[PBEsol] gold (#12): volume per atom = 17.0 Å³/atom [lab value: Au (Fm-3m): volume 16.88 Å³/atom (293 K, diffraction)]